DFT results

At the HSE level, trigonal InAl$_4$BP$_6$ (P3m1, trigonal) shows a computed E$_g$ of 1.05 eV.
At the LDA level, orthorhombic MgS$_2$ (Pnnm, orthorhombic) shows a computed E$_g$ of 1.76 eV.
Measurements on unstrained HgTe (F-43m) find a band gap of 0 eV (a semimetal, at an unstated temperature). At the r2SCAN0 level, cinnabar HgTe (shear strain of +2.4% between the [11-20] and [0001] directions) shows a computed E$_g$ of 2.09 eV.
According to HSEsol, tetragonal Hf$_5$BN$_4$ (I4/m, tetragonal) (at 6 gigapascals) has a computed E$_g$ of 0.00 eV.
At the PBEsol+SOC level, BaMn2Bi2 (I4/mmm) (at 0.5 GPa) (remark: doubtful: the gap is so narrow that the bands may be crossed or inverted) shows a computed E$_g$ of 0.03 eV.
According to HSE, trigonal ordered Cd$_{0.5}$Zn$_{0.5}$Te (P3m1, trigonal) (at the lattice parameters of MgZnTe$_2$) has a computed E$_g$ of 1.72 eV.
According to HSE, trigonal Sc$_2$S (P-3m1, trigonal) has a computed E$_g$ of 0.00 eV.
At the r²SCAN level, tetragonal MgZr$_2$Ir$_3$ (P4/mmm, tetragonal) shows a computed E$_g$ of 0.00 eV.